First-principles data

compound & space group & system & theory & result & observed \\
\hline
ZrGeTe & P4/nmm & -2.4% uniaxial strain parallel to [001] & PBE+D3(BJ) & lattice constant a 3.870 Å; lattice constant c 8.289 Å; density 7.798 g/cm³; mean distance to the nearest neighbour 2.839 Å; shortest distance from Te to its first shell of neighbours 2.939 Å; longest distance from Te to its first shell of neighbours 3.378 Å & unstrained ZrGeTe (tetragonal ZrSiS-type (PbFCl-type), P4/nmm): a = 3.867, c = 8.579 Å (single crystal, 300 K, single-crystal X-ray diffraction); unstrained ZrGeTe (tetragonal, P4/nmm): density 7.66 g/cm³ (X-ray density) \\
AlGa$_{3}$P$_{4}$ & Amm2 & +2% isotropic strain within the (001) plane & DFT-PBE & lattice constant a 3.973 Å; lattice constant b 7.943 Å; lattice constant c 10.81 Å; density 3.503 g/cm³; mean distance to the nearest neighbour 2.400 Å; shortest distance from Al to its first shell of neighbours 2.396 Å & - \\
Ge$_{2}$TeSe & Pmc2$_{1}$ & -1.2% isotropic strain within the (001) plane & rVV10 & lattice constant a 4.084 Å; lattice constant b 4.491 Å; lattice constant c 11.94 Å; density 5.337 g/cm³; mean distance to the nearest neighbour 2.665 Å; shortest distance from Ge to its first shell of neighbours 2.589 Å & - \\
AlGaN$_{2}$ & P3m1 & +1.2% uniaxial strain parallel to [1-100] & DFT-PBE & lattice constant a 3.198 Å; lattice constant c 15.39 Å; density 4.594 g/cm³; mean distance to the nearest neighbour 1.926 Å; shortest distance from N to its first shell of neighbours 1.909 Å; longest distance from N to its first shell of neighbours 1.988 Å & - \\
Co$_{8}$Mo$_{3}$Ti & P-4m2 & -1% isotropic strain within the (001) plane & DFT-PBEsol & lattice constant a 4.577 Å; lattice constant c 6.590 Å; density 9.708 g/cm³; mean distance to the nearest neighbour 2.414 Å; shortest distance from Co to its first shell of neighbours 2.282 Å; longest distance from Co to its first shell of neighbours 2.319 Å & - \\
Si$_{2}$CGe & Pmn2$_{1}$ & -0.75% isotropic strain within the (001) plane & DFT-PBEsol & lattice constant a 3.353 Å; lattice constant b 7.123 Å; lattice constant c 4.908 Å; density 3.990 g/cm³; mean distance to the nearest neighbour 2.017 Å; shortest distance from C to its first shell of neighbours 1.906 Å & - \\
Bi$_{2}$CoGeO$_{6}$ & R3 & -0.75% isotropic strain within the (0001) plane & DFT (LDA) & lattice constant a 5.451 Å; lattice constant c 13.36 Å; density 9.354 g/cm³; mean distance to the nearest neighbour 1.995 Å; shortest distance from Ge to its first shell of neighbours 1.869 Å; longest distance from Ge to its first shell of neighbours 1.941 Å & - \\
Au$_{2}$K$_{3}$Rb$_{3}$O$_{2}$ & P-4m2 & - & DFT-PBE & lattice constant a 5.480 Å; lattice constant c 10.93 Å; density 4.044 g/cm³; mean distance to the nearest neighbour 2.940 Å; shortest distance from K to its first shell of neighbours 2.647 Å; longest distance from K to its first shell of neighbours 2.740 Å & - \\
NbTaTi$_{2}$N$_{4}$ & R3m & +1.6% isotropic strain within the (0001) plane & DFT-r2SCAN & lattice constant a 3.091 Å; lattice constant c 29.86 Å; density 8.579 g/cm³; mean distance to the nearest neighbour 2.153 Å; shortest distance from Ta to its first shell of neighbours 2.176 Å; longest distance from Ta to its first shell of neighbours 2.192 Å & - \\
Sn$_{2}$MoNbS$_{8}$ & Pmm2 & - & PBE+D3(BJ) & lattice constant a 3.414 Å; lattice constant b 11.62 Å; lattice constant c 6.171 Å; density 4.629 g/cm³; mean distance to the nearest neighbour 2.472 Å & - \\
NiFeB$_{2}$ & P2$_{1}$/m & - & DFT-PBEsol & lattice constant a 3.925 Å; lattice constant b 3.017 Å; lattice constant c 5.200 Å; density 7.349 g/cm³; mean distance to the nearest neighbour 1.945 Å; β of the conventional cell 91.60 ° & - \\
NbTiHf$_{2}$N$_{4}$ & Pmn2$_{1}$ & -1% isotropic strain within the (001) plane & DFT-PBE & lattice constant a 3.032 Å; lattice constant b 10.71 Å; lattice constant c 5.324 Å; density 10.64 g/cm³; mean distance to the nearest neighbour 2.185 Å; shortest distance from Ti to its first shell of neighbours 2.160 Å & - \\
HgZnSe2 & P3m1 & - & DFT-r2SCAN & lattice constant a 4.169 Å; lattice constant c 34.63 Å; density 6.750 g/cm³; mean distance to the nearest neighbour 2.530 Å; shortest distance from Hg to its first shell of neighbours 2.628 Å; longest distance from Hg to its first shell of neighbours 2.650 Å & - \\
NiMgRb$_{2}$F$_{6}$ & R-3m & - & PBE+U & lattice constant a 5.961 Å; lattice constant c 29.32 Å & - \\
Cr$_{4}$AlCuS$_{8}$ & F-43m & pressurized to 9 GPa & DFT-PBE & lattice constant a 9.695 Å; density 4.045 g/cm³; mean distance to the nearest neighbour 2.254 Å; shortest distance from S to its first shell of neighbours 2.224 Å; longest distance from S to its first shell of neighbours 2.384 Å; change in volume -7.819 % & Cr4AlCuS8 (cubic breathing pyrochlore (A-site ordered spinel), F-43m) at ambient pressure: a = 9.903 Å (25 K, powder XRD) \\
KSbO$_{3}$ & Pnma & +1.2% isotropic strain within the (100) plane & DFT-PBEsol & lattice constant a 5.592 Å; lattice constant b 8.061 Å; lattice constant c 5.708 Å; density 5.392 g/cm³; mean distance to the nearest neighbour 2.145 Å; shortest distance from Sb to its first shell of neighbours 2.001 Å & - \\
AlGa$_{2}$N$_{3}$ & P-3m1 & pressurized to 3 GPa & DFT-PBE & lattice constant a 2.961 Å; lattice constant c 7.260 Å; density 6.279 g/cm³; mean distance to the nearest neighbour 2.082 Å; mean distance from the Ga site to its 6 nearest neighbours 2.115 Å & - \\
GeBi$_{2}$S$_{2}$Te$_{2}$ & I-4m2 & pressurized to 8 GPa & DFT-PBEsol & lattice constant a 5.678 Å; lattice constant c 10.42 Å; density 8.008 g/cm³; mean distance to the nearest neighbour 2.691 Å; shortest distance from Te to its first shell of neighbours 2.893 Å; longest distance from Te to its first shell of neighbours 3.160 Å & - \\
AlGa$_{3}$As$_{4}$ & P-4m2 & - & DFT-PBE & lattice constant a 4.066 Å; lattice constant c 11.46 Å; density 4.696 g/cm³; mean distance to the nearest neighbour 2.485 Å & - \\
In$_{6}$Se$_{7}$ & P2$_{1}$/m & pressurized to 1 GPa & DFT-PBEsol & lattice constant a 9.346 Å; lattice constant b 4.045 Å; lattice constant c 17.32 Å; density 6.410 g/cm³; mean distance to the nearest neighbour 2.713 Å; shortest distance from Se to its first shell of neighbours 2.651 Å & In6Se7 (P21/m): a = 9.433, b = 4.068 Å (300 K, powder X-ray diffraction, on the paper's own axes) \\
MnZrSi & Pmc2$_{1}$ & - & DFT-PBE & lattice constant a 3.700 Å; lattice constant b 7.650 Å; lattice constant c 6.609 Å & - \\
W$_{2}$LiO$_{4}$ & Fd-3m & - & DFT-PBEsol & lattice constant a 8.300 Å; density 10.19 g/cm³; mean distance to the nearest neighbour 1.869 Å; shortest distance from O to its first shell of neighbours 1.783 Å; longest distance from O to its first shell of neighbours 1.783 Å & - \\
Pt$_{2}$S$_{2}$SeTe & C2/m & -0.5% uniaxial strain parallel to [010] & r²SCAN+D3(BJ) & lattice constant a 12.63 Å; lattice constant b 3.677 Å; lattice constant c 12.76 Å; density 8.374 g/cm³; mean distance to the nearest neighbour 2.449 Å; shortest distance from Te to its first shell of neighbours 2.622 Å & - \\
TeSe$_{5}$ & P1 & -1% uniaxial strain parallel to [001] & DFT-PBEsol & lattice constant a 4.086 Å; lattice constant b 6.649 Å; lattice constant c 6.600 Å; density 5.732 g/cm³; mean distance to the nearest neighbour 2.488 Å; shortest distance from Se to its first shell of neighbours 2.447 Å & - \\